Al2V2O7 (space group C2/c) by r2SCAN+U → volume 11 Å³/atom
RbAs (space group P2₁2₁2₁, orthorhombic) by DFT (r2SCAN) → volume 35 Å³/atom [observed: volume = 34.27 Å³/atom (diffraction)]
KNa₂CuO₂ (space group I4mm, tetragonal) by r2SCAN+rVV10 → volume 16 Å³/atom
NaYZnWO₆ (space group P2₁, monoclinic) by DFT (r2SCAN) → volume 12 Å³/atom